Calculated properties

PBEsol run on PCoO₃ [P4mm], at 5 GPa finished: unit-cell edge length a = 3.529 Å, lattice constant c = 3.886 Å, density = 4.731 g/cm^3, mean NN distance = 1.847 Å, mean distance between the phosphorus site and the 8 closest atoms = 2.312 Å
PBE+U run on vanadium tin oxide (V₇SnO₁₂) [P1] finished: unit-cell edge length a = 6.534 Å, b = 6.539 Å, lattice constant c = 6.564 Å
r2SCAN run on eta2-CuAl, +1% biaxial strain in the (001) plane finished: unit-cell edge length a = 12.08 Å, b = 4.107 Å, lattice constant c = 6.849 Å, density = 5.426 g/cm^3, mean NN distance = 2.453 Å, minimum first-shell distance around Al = 2.389 Å; vs experiment: unstrained CuAl (η, C2/m): density 5.31 g/cm³
r2SCAN run on Th₃Al₂ intermetallic [P4/mbm], -1.5% biaxial strain in the (001) plane finished: unit-cell edge length a = 8.466 Å, lattice constant c = 3.813 Å, density = 9.114 g/cm^3, mean NN distance = 3.010 Å, minimum first-shell distance around Th = 3.118 Å, largest Th–ligand distance in the first coordination shell = 3.813 Å; vs experiment: unstrained Th3Al2 (P4/mbm): density 8.945 g/cm³ (X-ray density); unstrained Th3Al2 (tetragonal, P4/mbm): a = 8.13, c = 4.22 Å (X-ray diffraction)
PBEsol run on CoNiCu₂ intermetallic [Imm2], +1.5% uniaxial strain along [001] finished: unit-cell edge length a = 2.449 Å, b = 8.257 Å, lattice constant c = 4.350 Å, density = 9.240 g/cm^3, mean NN distance = 2.449 Å, minimum first-shell distance around Ni = 2.449 Å
PBEsol run on lutetium iron cobalt carbide (Lu₂FeCoC₂) [Pmmm], +2.4% biaxial strain in the (100) plane finished: unit-cell edge length a = 3.518 Å, b = 3.690 Å, lattice constant c = 6.655 Å, density = 9.394 g/cm^3, mean NN distance = 2.012 Å, minimum first-shell distance around Fe = 1.845 Å
PBEsol run on hafnium titanium vanadium nitride (HfTi₄V₂N₇) [R3m], -1.5% biaxial strain in the (0001) plane finished: unit-cell edge length a = 2.942 Å, lattice constant c = 51.47 Å, density = 7.358 g/cm^3, mean NN distance = 2.083 Å, minimum first-shell distance around Hf = 2.184 Å, largest Hf–ligand distance in the first coordination shell = 2.185 Å
PBE run on TbSm2FeSi2 [Pnma] finished: unit-cell edge length a = 11.62 Å, b = 4.148 Å, lattice constant c = 11.29 Å
PBEsol run on BaB₂ZrO₆ [R3̄], +2% biaxial strain in the (0001) plane finished: unit-cell edge length a = 5.273 Å, lattice constant c = 16.34 Å, density = 4.381 g/cm^3, mean NN distance = 1.598 Å, minimum first-shell distance around O = 1.382 Å, largest O–ligand distance in the first coordination shell = 1.382 Å
PBEsol run on Fe₃Sn intermetallic [P6₃/mmc], no spin (remark: doubtful) finished: unit-cell edge length a = 5.256 Å, mean NN distance = 2.486 Å; vs experiment: Fe3Sn (P63/mmc): a = 5.462, c = 4.354 Å (powder X-ray diffraction)
PBEsol run on cadmium tungsten molybdenum oxide (Cd₂WMoO₈) [P2] finished: unit-cell edge length a = 5.025 Å, b = 5.884 Å, lattice constant c = 5.043 Å, density = 7.046 g/cm^3, mean NN distance = 1.896 Å, conventional unit-cell parameter β = 91.08 °
r2SCAN run on cadmium tin oxide (CdSnO₂) [P4/nmm], at 4.5 GPa finished: unit-cell edge length a = 4.041 Å, lattice constant c = 9.102 Å, density = 5.879 g/cm^3, mean NN distance = 2.213 Å, minimum first-shell distance around Sn = 2.262 Å, largest Sn–ligand distance in the first coordination shell = 2.262 Å
PBE run on praseodymium titanium oxide (PrTiO₃) [R3̄c], +1% biaxial strain in the (0001) plane finished: unit-cell edge length a = 5.639 Å, lattice constant c = 13.44 Å, density = 6.373 g/cm^3, mean NN distance = 2.101 Å, minimum first-shell distance around Ti = 2.003 Å, largest Ti–ligand distance in the first coordination shell = 2.003 Å
rev-vdW-DF2 run on molybdenum tungsten sulfide (MoWS₄) [P6̄m2], +0.8% biaxial strain in the (0001) plane finished: unit-cell edge length a = 3.194 Å, lattice constant c = 12.32 Å, density = 6.225 g/cm^3, mean NN distance = 2.418 Å, minimum first-shell distance around W = 2.421 Å, largest W–ligand distance in the first coordination shell = 2.421 Å
PBEsol run on hafnium niobium nitride (Hf₂NbN₃) [P3̄m1], +3% uniaxial strain along [0001] finished: unit-cell edge length a = 3.125 Å, lattice constant c = 7.922 Å, density = 12.19 g/cm^3, mean NN distance = 2.222 Å, minimum first-shell distance around Nb = 2.242 Å, largest Nb–ligand distance in the first coordination shell = 2.242 Å
r2SCAN run on tantalum niobium nitride (Ta₅NbN₃) [Cm], +1% biaxial strain in the (001) plane finished: unit-cell edge length a = 5.340 Å, b = 9.267 Å, lattice constant c = 4.901 Å, density = 14.24 g/cm^3, mean NN distance = 2.155 Å, minimum first-shell distance around N = 2.149 Å
PBE+U run on Sr3PrMn4O12 [Amm2] finished: unit-cell edge length a = 7.726 Å, b = 7.708 Å, lattice constant c = 7.886 Å
PBEsol run on NaLi5P2 [P3m1], -1% biaxial strain in the (0001) plane finished: unit-cell edge length a = 4.232 Å, lattice constant c = 8.059 Å, density = 1.590 g/cm^3, mean NN distance = 2.501 Å, minimum first-shell distance around Na = 2.700 Å, largest Na–ligand distance in the first coordination shell = 2.938 Å
PBEsol run on MnNi3Al2 [P4/mmm] finished: unit-cell edge length a = 2.883 Å, lattice constant c = 8.483 Å, density = 6.712 g/cm^3, mean NN distance = 2.476 Å
r2SCAN+D3(BJ) run on tungsten molybdenum telluride (WMoTe₄) [P2₁/m] finished: unit-cell edge length a = 6.296 Å, b = 3.498 Å, lattice constant c = 14.13 Å, density = 8.442 g/cm^3, mean NN distance = 2.738 Å, conventional unit-cell parameter β = 92.71 °
PBE run on hafnium titanium tantalum nitride (HfTi₂Ta₃N₆) [Pmm2], -0.75% uniaxial strain along [001] finished: unit-cell edge length a = 3.115 Å, b = 4.383 Å, lattice constant c = 9.279 Å, density = 11.81 g/cm^3, mean NN distance = 2.173 Å, minimum first-shell distance around Ti = 2.138 Å
PBEsol run on FeCoPtNi intermetallic [Pmmm], +0.8% biaxial strain in the (010) plane finished: unit-cell edge length a = 3.612 Å, b = 3.574 Å, lattice constant c = 3.714 Å, density = 12.77 g/cm^3, mean NN distance = 2.541 Å, minimum first-shell distance around Co = 2.541 Å
PBEsol run on Hg2ZnTe3 [C2], +1% biaxial strain in the (100) plane finished: unit-cell edge length a = 7.379 Å, b = 4.617 Å, lattice constant c = 10.14 Å, density = 8.175 g/cm^3, mean NN distance = 2.682 Å, minimum first-shell distance around Te = 2.641 Å
LDA run on scandium indium nitride (ScInN₂) [P4/mmm], +0.5% uniaxial strain along [001] finished: unit-cell edge length a = 3.182 Å, lattice constant c = 4.583 Å, density = 6.718 g/cm^3, mean NN distance = 2.250 Å, minimum first-shell distance around N = 2.250 Å, largest N–ligand distance in the first coordination shell = 2.291 Å